{"formula": "Sn2Ge2STe3", "sg": "Cm", "xc": "PET-MAD-S 1.6 (machine-learned potential)", "remark": "without LO-TO splitting", "ω_max(Γ) [cm⁻¹]": 211}
{"formula": "monoclinic WO3", "sg": "P21/c", "case": "-1.6% biaxial strain in the (001) plane", "xc": "DFT-PBEsol", "remark": "doubtful", "CBM effective mass [m_0]": 0.42, "observed": "unstrained WO3 (P21/c): electron mass = 0.9 m_e (298 K, approximate value)"}
{"formula": "GaN", "sg": "P-6m2", "xc": "vdW-DF2", "remark": "doubtful: it relaxed to a cell whose proportions differ from the given one's by over 8%", "volume per atom [A^3/atom]": 16.5, "observed": "GaN (P63mc): volume = 11.52 Å³/atom (diffraction)"}
{"formula": "VMoS5", "sg": "I4mm", "xc": "PET-OMAD-S (machine-learned potential)", "volume per atom [A^3/atom]": 29.3}
{"formula": "AgRbO", "sg": "P4/nmm", "xc": "DFT (LDA)", "formation energy from the elements [eV per atom]": -0.42}
{"formula": "ZnMn", "sg": "Pm-3m", "xc": "DFT-PBE", "remark": "not the ground state", "volume per atom [A^3/atom]": 13.3, "observed": "volume = 14.47 Å³/atom (diffraction)"}
{"formula": "hexagonal LaBr3", "case": "(0001) in-plane biaxial strain of +2.4%, no out-of-plane cell relaxation", "xc": "CHGNet 0.3.0 (machine-learned potential)", "total energy per atom referenced to zero strain [meV/atom]": 2.861, "average in-plane normal stress (+ tensile, − compressive) [GPa]": 0.536}
{"formula": "Ge4SSe3", "sg": "Pm", "case": "-0.8% biaxial strain in the (001) plane", "xc": "DFT (LDA)", "remark": "doubtful: the k-points may have missed a band edge, or a crossing of bands", "CBM effective mass [m_0]": 0.22}
{"formula": "2H-SiC", "sg": "P63mc", "xc": "PET-MAD-S 1.6 (machine-learned potential)", "volume per atom [A^3/atom]": 10.4, "observed": "volume = 10.34 Å³/atom (diffraction)"}
{"formula": "Zr2InBiTe2", "sg": "P-4m2", "xc": "DFT-PBEsol", "formation energy from the elements [eV per atom]": -0.63}
{"formula": "TiSeTe", "case": "nanosheet", "xc": "DFT (LDA)", "remark": "doubtful", "work function [eV]": 5.19}
{"formula": "NiPt2CoSi4", "sg": "Pm", "xc": "DFT (LDA)", "DOS within ~0.2 eV of E_F [states/eV per atom]": 0.298}
{"formula": "InNi2Nb", "sg": "P4/mmm", "xc": "DFT-PBEsol", "unit-cell parameter a [Å]": 3.133, "c [Å]": 6.022, "mass density [g/cm³]": 9.132, "⟨d_NN⟩ [Å]": 2.629}
{"formula": "In2SiGeO7", "sg": "Cm", "xc": "MACE-MPA-0+D3(BJ) (machine-learned potential)", "formation energy from the elements [eV per atom]": -2.16}
{"formula": "GaPtMn2", "sg": "Pmmm", "xc": "DFT-PBEsol", "volume per atom [A^3/atom]": 13.5}
{"formula": "SnSe", "case": "sheet, +2% biaxial strain in its plane", "xc": "revPBE", "total energy per atom referenced to zero strain [meV/atom]": 4.251, "average in-plane stress (tensile positive) [N/m]": 0.652}
{"formula": "LiCl", "sg": "Fm-3m", "case": "at 3 GPa", "xc": "r2SCAN+D3(BJ)", "remark": "doubtful", "volume per atom [A^3/atom]": 14.9, "observed": "LiCl (Fm-3m) at ambient pressure: volume = 17.00 Å³/atom (diffraction)"}
{"formula": "RhNb", "sg": "Pmma", "xc": "DFT-PBEsol", "formation energy from the elements [eV per atom]": -0.40}
{"formula": "InPd4", "sg": "P-6m2", "xc": "PET-OMat-S (machine-learned potential)", "volume per atom [A^3/atom]": 16.7}
{"formula": "GaAl3N4", "sg": "P-43m", "case": "+1.6% biaxial strain in the (001) plane, other dimensions held", "xc": "DFT-PBEsol", "low-frequency dielectric constant": 9.3}
{"formula": "FeBr2", "case": "sheet, +4% biaxial strain in its plane", "xc": "DFT-PBE", "work function [eV]": 5.28}
{"formula": "ZnSe", "sg": "F-43m", "case": "on the lattice of ZnS", "xc": "DFT-PBE", "calculated E_g^dir [eV]": 2.028, "observed": "unstrained ZnSe (wurtzite, P63mc): band gap = 2.83 eV (300 K, direct)"}
{"formula": "Mg4CdS5", "sg": "I-4m2", "xc": "rSCAN", "direction-averaged hole mass m_h (harmonic mean) [m_0]": 0.820}
{"formula": "GeBi2S2Te2", "case": "nanosheet, ΔL/L_0 = +3.2% along the in-plane direction orthogonal to a shortest lattice vector, other dimensions clamped", "xc": "DFT-r2SCAN", "remark": "doubtful", "ionization potential [eV]": 5.79}